How well do first-principles methods describe Cd(C4H3N2Cl)2(SCN)2 (P-1)?

Volume. Measurements give 15.03 Å³/atom (293 K, diffraction). Calculations give 14.26 Å³/atom with r2SCAN+rVV10.